With AM05, we obtain for PtSi2 [Fm-3m, cubic] a volume of 15.8 Å³ per atom.
With SevenNet-0 (machine-learned potential), we obtain for PbGe2Te3 [Cm] (-1% biaxial strain in the (001) plane) a volume of 30.8 Å³ per atom.
With OFR2, we obtain for Y6Sb3Te2Se [C2/m] a volume of 27.8 Å³ per atom.
With r²SCAN, we obtain for InAl2BSb4 [R3m, rhombohedral] a volume of 28.1 Å³ per atom.
With HISS, we obtain for ZrCrGe [I4/mmm] a volume of 16.0 Å³ per atom.
Calculations on PbSi5 [C2/m, monoclinic] with optB88-vdW yield a volume of 23.3 Å³ per atom.
Calculations on CaMg5Bi4 [P-3m1, trigonal] with GGA-PBEsol yield a volume of 28.5 Å³ per atom.
Calculations on Ag2O [Fm-3m, cubic] with LDA yield a volume of 14.5 Å³ per atom. Experiment gives Ag2O (Pn-3m) a volume of 17.98 Å³/atom (diffraction).
With TM, we obtain for Ti2CuAl3 [R-3m, rhombohedral] (+2.25% (11-20) biaxial strain) a volume of 15.4 Å³ per atom.
With GFN1-xTB (tight binding), we obtain for W3MoS2Se6 [P3m1, trigonal] (+0.75% (0001) biaxial strain) (remark: doubtful: it relaxed to a cell whose proportions differ from the given one's by over 8%) a volume of 18.7 Å³ per atom.
With MS2, we obtain for NbVB4 [Pmma, orthorhombic] (periodic 2/2 multilayer) a volume of 8.5 Å³ per atom.
With GGA-PBEsol, we obtain for vacancy-ordered double perovskite Cs2HfBr6 a volume of 34.9 Å³ per atom.
With SevenNet-0 (machine-learned potential), we obtain for Hf2CoP [Amm2] a volume of 16.2 Å³ per atom.
Calculations on Mg3HfTi2Ir3Ga3 [Imm2] with GGA-PBEsol yield a volume of 15.2 Å³ per atom.
With PET-OMat-S (machine-learned potential), we obtain for Ta4Nb2Mo3W3 [I4/mmm, tetragonal] a volume of 17.0 Å³ per atom.
With r²SCAN, we obtain for In5Sb3Se3 [Pmm2, orthorhombic] a volume of 34.3 Å³ per atom.
With MEAM (force field), we obtain for Pt2Cu3 [R-3m] (-1.2% biaxial strain in the (0001) plane) a volume of 13.4 Å³ per atom.
With GGA-PBEsol, we obtain for LiIrSe2 [P-3m1, trigonal] a volume of 17.7 Å³ per atom.
With GGA-PBEsol, we obtain for ZnAl2O4 spinel [Fd-3m, cubic] a volume of 9.5 Å³ per atom. In the lab, it shows a volume of 9.46 Å³/atom (diffraction).
With r²SCAN, we obtain for SrAgZnGa [R3m, rhombohedral] a volume of 23.7 Å³ per atom.
Calculations on ScGaAlN3 [I4mm, tetragonal] with r²SCAN yield a volume of 9.8 Å³ per atom.
Calculations on LT-TiPtGe (uniaxial [111] strain of +1%) with GGA-PBEsol yield a volume of 17.3 Å³ per atom.
With PET-OMat-S+D3(BJ) (machine-learned potential), we obtain for gamma-InSe [R3m] (at 3 GPa) a volume of 27.0 Å³ per atom.
With HSE, we obtain for PtNi3Si2 [P4mm] a volume of 11.9 Å³ per atom.
With r²SCAN, we obtain for Pd5PtCu2 [I4/mmm] a volume of 14.2 Å³ per atom.
Calculations on wurtz-kesterite Ag2ZnSiS4 (+1.5% (010) biaxial strain) with GGA-PBEsol yield a volume of 20.4 Å³ per atom.
Calculations on Hf2S [P6_3/mmc, hexagonal] (+1.5% (0001) biaxial strain) with HSE yield a volume of 19.8 Å³ per atom.
Calculations on InB4P5 [R3m, rhombohedral] with HSE yield a volume of 13.9 Å³ per atom.
Calculations on LaSn2 [Fd-3m, cubic] with optB88-vdW yield a volume of 29.9 Å³ per atom.
Calculations on HgTe [F-43m, cubic] (+0.5% (110) biaxial strain) with GGA-PBEsol yield a volume of 34.7 Å³ per atom. Experimentally, unstrained HgTe (F-43m) has a volume of 34.01 Å³/atom (diffraction).
Calculations on PbSi4C [Imm2] (-1.2% uniaxial strain along [010]) with mBEEF yield a volume of 18.9 Å³ per atom.
Calculations on CaZn2In [P4/mmm] with PET-OMAD-S (machine-learned potential) yield a volume of 20.8 Å³ per atom.